Simulation summary

GGA-PBEsol gives La2GdAg (I4/mmm, #139) a cell volume per atom of 29.0 A^3/atom. SCAN+rVV10 predicts that MoPt2Se3Te3 (P3m1, #156) has a cell volume per atom of 23.6 A^3/atom. HSE predicts that Pb2ZnF6 (I4/mmm, #139) has an E_form of -2.41 eV per atom. r2SCAN+D3(BJ) gives AlSeCl7 (P1, #1) a cell volume per atom of 26.5 A^3/atom. Experimentally, it has a volume of 28.02 Å³/atom (diffraction). r²SCAN predicts that Ca3MgZn2N2As2 (Pm, #6) has an E_form of -0.91 eV per atom. r²SCAN predicts that BaSr2CdTe4 (P2/m) has a lowest zone-center optical phonon frequency (negative if imaginary) of -39.07 cm⁻¹. LAK gives cubic K2SnCl6 (Fm-3m) (remark: doubtful) a hole conductivity effective mass (directional harmonic mean) of 1.380 mₑ. r²SCAN predicts that MgHg2ZnSe4 (R3m, #160) has an average electron effective mass of 0.05 mₑ. r²SCAN gives chlorine (Cl) (Cmce, #64) (at 1.5 GPa) an average electron effective mass of 3.83 mₑ. GGA-PBEsol gives LuSeO3F (P-1) a hole conductivity effective mass (directional harmonic mean) of 1.978 mₑ. GGA-PBEsol gives AgCuBr6 (P312, #149) a cell volume per atom of 24.1 A^3/atom. WC predicts that bismuth dioxide (BiO2) (I4_1/amd, #141) has a density of states N(E) averaged over approximately EF ± 0.2 eV of 0.272 states/eV per atom. GGA-PBEsol predicts that Na6CrFeSi2C2O14 (Pm, #6) (+1.5% shear strain between [010] and [100]) (remark: not the ground state) has a largest on-site spin moment of 3.848 Bohr magnetons, an E(ε) − E(0) of 0.257 meV per atom and a shear stress of 0.476 GPa. HSE predicts that TiTa5Ge3 (R3) (+1.6% biaxial strain in the (0001) plane) has a density of states N(E) averaged over approximately EF ± 0.2 eV of 0.365 states/eV per atom, an E(ε) − E(0) of 4.721 meV per atom and an average of the two in-plane principal stresses (tension taken as positive) of 2.402 GPa. r²SCAN predicts that wolframite InTaO4 (P2/c) has a cell volume per atom of 12.2 A^3/atom. Measurements on it find a volume of 11.98 Å³/atom (diffraction). r²SCAN predicts that NiAgPd2In2 (P3m1, #156) (+2% biaxial strain in the (11-20) plane) has a cell volume per atom of 16.6 A^3/atom. GGA-PBEsol predicts that ZnBe2S3 (Cc, #9) has an absorption edge at α = 10 μm⁻¹ of 4.399 eV, a reflectance at 589 nm of 19.51 %, a refractive index at 589 nm of 2.582, a k (589 nm) of 0.000, a refractive index at 193 nm of 3.187 and a k (193 nm) of 2.475. PET-OMat-S (machine-learned potential) gives InGaB2P4 (P1, #1) a longitudinal wave velocity of the polycrystalline aggregate of 6.582 km s⁻¹, a shear sound speed (polycrystalline) of 3.753 km s⁻¹ and an elastic-constant Debye temperature TD of 483.2 K. r²SCAN predicts that YAgSe2 (C2/m, #12) (on the lattice of YAgS2) has a theoretical Eg of 1.71 eV. HSE predicts that CoAgCu2Al6 (P3m1, #156) has a theoretical Eg of 0.00 eV. r²SCAN gives Np (P4/nmm) (+3.6% biaxial strain in the (001) plane, other dimensions held) a lowest zone-center optical phonon frequency (negative if imaginary) of 44.28 cm⁻¹. HSE gives Na3VTe4 (P-43m) a cell volume per atom of 54.3 A^3/atom. MS1 predicts that Ba4TiRu3O12 (R-3m, #166) (remark: doubtful: it includes the strain energy of another functional's geometry) has an E_form of -2.28 eV per atom. DD-r2SCANH predicts that tungsten thiotetrabromide (WSBr4) (P-1, #2) has a theoretical Eg of 2.94 eV.